* ZrNiSi2 [Cmcm], (001) surface, 5.7 Å film: HSE06 theoretical band-gap energy 0.00 eV
* triclinic Cu-Ga-Al compound Cu8GaAl2 [P-1]: LDA DOS within ~0.4 eV of EF 0.272 states/eV per atom
* orthorhombic MoSSe [Pmmn], 2D form, 4-layer slab: LDA theoretical band-gap energy 0.96 eV [observed: MoSSe (Janus 1H monolayer, P3m1): optical gap 1.75 eV (monolayer, 77 K, photoluminescence)]
* Hf4Cr2CN5 [P-3m1]: r2SCAN DOS within ~0.4 eV of EF 0.286 states/eV per atom, spin polarisation near the Fermi level 8.62 %, maximum atom-resolved spin moment 2.620 μ_B
* (100) tetragonal Hf-Rh-Al compound HfRh2Al5 surface [I4/mmm], slab thickness = 6.1 Å: r2SCAN mean NN distance 2.540 Å, slab thickness between the outermost nuclei 4.147 Å, minimum interatomic distance 2.439 Å
* hexagonal hafnium gold zinc carbide (Hf4AuZnC2) [P-6m2], v(Hf)[0] center (site 1 of 2), 32-atom supercell, referenced to the pure elements: PBEsol E_form 4.93 eV
* KBO2 [R-3c]: r2SCAN theoretical maximum bandgap in the neighbourhood of the Fermi energy 4.805 eV, theoretical energy separation between the highest filled and lowest empty states 4.805 eV
* cubic Nb-Ir-Pb compound NbIrPb [F-43m]: PBEsol polycrystalline longitudinal sound velocity 4.348 km/s, polycrystalline transverse sound velocity 2.095 km/s, Debye temperature ΘD from the average sound velocity 256.6 K